Computed values

As measured, unstrained Cr2Te3 (P-31c) has a volume of 24.27 Å³/atom (diffraction). When Cr2Te3 in #148 (+3.6% uniaxial strain along [0001]) is calculated with GGA-PBEsol, the mean atomic volume is 23.3 Å^3/atom.
We ran GGA-PBE on stannite Cu2FeSnS4 and found that its net spin moment is 0.49 μ_B/atom.
We ran HSE06+D3(BJ) on Li2O in Fm-3m (+3.6% biaxial strain in the (110) plane, other dimensions held) (remark: doubtful: it includes the strain energy of another functional's geometry) and found that its strain energy is 36.20 meV/atom.
When Pt2Pd2GeNi in #47 is calculated with GGA-PBEsol, the theoretical Eg is 0.00 eV.
In experiments on SnO2 (P42/mnm), the volume is 11.92 Å³/atom (diffraction). When alpha-PbO2-type SnO2 in #60 is calculated with vdW-DF-cx, the mean atomic volume is 12.0 Å^3/atom.
When CdAl2O4 in #160 is calculated with GGA-PBEsol, the theoretical density is 5.009 g cm⁻³, the average nearest-neighbor distance ⟨dNN⟩ is 1.908 Å, the lattice parameter along the a axis is 5.698 Å, the cell length c is 16.30 Å and the mean radius of the first coordination shell around the aluminum site is 1.902 Å.
When Ga4TeSe2S in #156 is calculated with LDA, the me* is 0.09 m0.
We ran r²SCAN+D3(BJ) on CaMg2Bi2 in #164 (+3% uniaxial strain along [0001]) and found that its theoretical Eg is 1.10 eV.